{"formula": "silicon carbide (SiC)", "sg": "R-3m, no. 166", "xc": "DFT-r2SCAN", "volume per atom [Å³ per atom]": 10.9, "measured": "SiC (R3m): volume = 10.36 Å³/atom (diffraction)"}
{"formula": "AsCsS3", "sg": "Immm, no. 71", "xc": "DFT-PBEsol", "me* [m_e]": 0.99}
{"formula": "Ca2MgAuN", "sg": "P4/mmm", "xc": "DFT-HSE06", "c33 [GPa]": 128.4, "c44 [GPa]": 26.44, "Poisson's ratio (Hill)": 0.283, "polycrystalline longitudinal elastic wave velocity vl [km/s]": 4.529, "transverse elastic wave velocity in the polycrystal [km/s]": 2.491, "θD from the mean sound velocity [K]": 304.1}
{"formula": "MgHf4N5 (magnesium hafnium nitride)", "sg": "I4/m, no. 87", "case": "uniaxial [001] strain of +1.5%", "xc": "DFT-r2SCAN", "remark": "doubtful", "strain energy [meV per atom]": 3.958}
{"formula": "ErTl3 intermetallic", "sg": "Pm-3m, no. 221", "xc": "DFT-r2SCAN", "magnetic moment [μ_B/atom]": 0.00}
{"formula": "ε-tantalum nitride", "sg": "P-62m, no. 189", "case": "+3% uniaxial deformation along [1-100], cell otherwise fixed", "xc": "DFT-HSE06", "calculated energy gap [eV]": 0.00, "measured": "unstrained TaN (ε, hexagonal, P-62m): band gap = 0 eV (a metal, no gap)"}
{"formula": "Y3MnAl3Ga2 intermetallic", "sg": "P-62m, no. 189", "xc": "MACE-MPA-0 (machine-learned potential)", "volume per atom [Å³ per atom]": 20.2}
{"formula": "MgSc2SnO6 (magnesium scandium tin oxide)", "sg": "P-6m2, no. 187", "xc": "M06-HF", "calculated energy gap [eV]": 8.89}